First-principles data

Task: estimate the LDA result for Ag<sub>2</sub>ZnSnTe<sub>4</sub> [I-42m] (-4.5% strain applied along the [001] axis).
Answer: calculated band gap 0.00 eV

Q: What does B3LYP give for orthorhombic CaBr<sub>2</sub> (biaxially strained by -2.4% in the (100) plane)?
A: The calculated band gap is 6.18 eV.

Task: estimate the HSE result for a 2D slab of HfSSe.
Answer: calculated band gap 1.40 eV

Task: estimate the GLLB-SC result for InGaAl2N4 [P3m1] (+1% uniaxial strain along [0001]).
Answer: calculated band gap 2.16 eV

Q: What does PBE+rVV10L give for CdZnTe<sub>2</sub> [R3m]?
A: The calculated band gap is 0.58 eV.

Task: estimate the r²SCAN+D3(BJ) result for CdZnSSe [P3m1].
Answer: calculated band gap 1.16 eV
As measured, Cd0.5Zn0.5S0.5Se0.5 (wurtzite, P63mc) has a band gap of 2.45 eV (film, 300 K, optical transmission).

Q: What does GFN1-xTB (tight binding) give for SiGe [Pmma] (-2.4% strain applied along the [001] axis) (remark: doubtful: the gap is so narrow that the bands may be crossed or inverted)?
A: The calculated band gap is 0.03 eV.
As measured, Si0.5Ge0.5 (alloy, amorphous) has an optical gap of 1.43 eV (film, hydrogenated a-Si,Ge:H, about 50 at.% Ge, magnetron sputtered, Tauc plot).

Task: estimate the HSE result for In3PAs2 [Pmm2] (+2% biaxial strain in the (001) plane, other dimensions held).
Answer: calculated band gap 0.39 eV
In experiments on unstrained In3PAs2 (alloy, F-43m), the band gap is 0.7 eV (0 K, transmission edge and photoluminescence).